DFT results

strained cells' stresses (r2SCAN+rVV10) predicts that MgBe$_3$Te$_4$ (#6) (temperature: 300, carriers: holes, doping: 19) has a P-wave modulus (AMSET input) of 94 GPa.
vdW-DF3-opt2 gives lithium borocarbide (LiBC) (#160) a formation energy from the elements of -0.3 eV atom⁻¹.
r2SCAN predicts that PdSn4 (Ccce) has a formation energy from the elements of -0.1 eV atom⁻¹. Experiment gives it a formation enthalpy of -135 kJ/mol.
r2SCAN+rVV10 gives Hg$_2$GeTe$_4$ (#82) a bulk modulus B$_0$ of 33 GPa.
r2SCAN gives Sc$_3$ZrON$_3$ (#99) a crystallographic density D$_x$ of 5.14 g/cm3, a cohesive energy E$_c$ of 6.78 eV atom⁻¹ and an electronic DOS g(E$_F$) of 0.221 per eV per atom.
r2SCAN+rVV10 predicts that SnBi$_8$Se (#166) has a shear modulus of elasticity of 29 GPa and a Young's modulus of 73 GPa.
r2SCAN+U gives NiTiO$_4$ (#109) an atomic volume of 10 A^3/atom.
r2SCAN+rVV10 gives NbMo2Tc3 (P-3m1) a crystallographic density D$_x$ of 10.51 g/cm3, an E$_{compound}$ − E$_{competing}$ phases of 59 meV per atom, a cohesive energy E$_c$ of 6.50 eV atom⁻¹ and an electronic DOS g(E$_F$) of 0.90 per eV per atom.
linear response in r2SCAN predicts that Sc4GeS3 (I4/mmm) has a dimensionless e-ph coupling constant of 0.33.
r2SCAN gives K$_2$Na$_2$BeP$_2$ (#166) a crystallographic density D$_x$ of 1.66 g/cm3, an E$_{compound}$ − E$_{competing}$ phases of 27 meV per atom and a cohesive energy E$_c$ of 2.56 eV atom⁻¹.
r2SCAN predicts that Ca$_3$Mg$_6$Ge$_2$Si$_3$ (#176) has an atomic volume of 22 A^3/atom.
r2SCAN+U+rVV10 predicts that V$_2$O$_3$F$_2$ (#12) (remark: the magnetic order is undecided) has a highest magnetic moment on any atom of 0.80 μB, a saturation magnetization of 0.30 T and a lowest energy among non-FM spin configurations, referenced to FM of 0.0 meV per magnetic atom.
HSE06 predicts that CuAu-ordered Ga$_2$AsP has a total magnetic moment per atom of 0.0 μB per atom.
Boltzmann transport at a constant relaxation time (r2SCAN's bands fitted to HSE06's, with spin-orbit coupling) gives HfTeS (P2/m) (temperature: 600, bands: hse06) a Seebeck coefficient α (no doping, 600 K) of 52 uV/K.
r2SCAN+U gives the (01$\bar{1}$2) facet of SrBiFeTiO$_6$ (#146) a surface energy of 0.9 J/m².
r2SCAN gives the (010) surface of Zn3Ti4Mo3O20 (P2/c) an E$_{vac}$ − E$_{VBM}$ of 7.3 eV.